PET-OMat-S (machine-learned potential) run on Zr3Sn (P63/mmc) finished: mean atomic volume = 22.3 Å3/atom [experiment: Zr3Sn (Pm-3n): volume 22.31 Å³/atom (diffraction)]
GGA-PBEsol run on LaHgGa2Al4 (P4/mmm) finished: volumetric mass density = 6.063 g/cm³, avg. NN distance r_NN = 2.660 Å, lattice parameter a = 4.512 Å, cell length c = 7.894 Å, mean distance between the mercury site and the 8 closest atoms = 2.682 Å
PET-OMAD-S+D3(BJ) (machine-learned potential) run on Bi4SSe3Te2 (R3m) (remark: without LO-TO splitting) finished: highest optical phonon frequency at Γ = 225 1/cm
non-SCC DFTB+LJ (tight binding) run on Mo3S4 (R-3), +1.5% shear, axes [11-20] and [0001] (remark: doubtful: it relaxed to a cell whose proportions differ from the given one's by over 8%) finished: calculated band gap = 0.17 eV [experiment: unstrained Mo3S4 (Mo6PbS8 type, R-3): band gap 0 eV (a metal, no gap)]
r²SCAN-L run on BaV2HfO6 (P4/mmm) finished: net spin moment = 0.40 μB/atom
r²SCAN run on MnRh2Ga (Fm-3m) finished: heat of formation = -0.69 eV/atom
HSE06+D3 run on C16H28CuN2O2 (C2/c), -2.25% biaxial strain in the (100) plane finished: net spin moment = 0.02 μB/atom
TASK run on KGaTe2 (Cccm) finished: conduction-band effective mass = 0.92 m_e